Computed values

BAs (No. 194), +4.5% uniaxial deformation along [11-20], cell otherwise fixed
functional: LDA
remark: without LO-TO splitting
highest Γ-point phonon frequency: 786 cm-1
experimental value: unstrained BAs (zinc blende, F-43m): highest zone-centre phonon = 697.7 cm⁻¹ (single crystal, Raman spectroscopy)